EuAgP (P63/mmc): theory against experiment

Volume. Experiment gives 22.46 Å³/atom (diffraction). Calculations give 22.26 Å³/atom with PBE and 22.12 Å³/atom with r2SCAN.

Lattice constant a. In the lab it is 4.395 Å. Calculations give 4.31 Å with PBEsol.

Lattice constant c. Experiment gives 8.057 Å. Calculations give 7.801 Å with PBEsol.